DFT results

CeRuC2 (Cmcm) | PBEsol, Reuss's bound at 300 K | PBEsol Reuss bulk modulus K$_{R}$ at room temperature: 174 GPa
rocksalt ThAs | PBEsol, Reuss's bound at 300 K | PBEsol Reuss bulk modulus K$_{R}$ at room temperature: 106 GPa; vs expt.: bulk modulus 118 GPa (high-pressure X-ray diffraction)
L21 Ni$_{2}$HfAl | PBEsol, Reuss's bound at 300 K | PBEsol Reuss bulk modulus K$_{R}$ at room temperature: 167 GPa
rocksalt SnAs | PBEsol, Reuss's bound at 300 K | PBEsol Reuss bulk modulus K$_{R}$ at room temperature: 68 GPa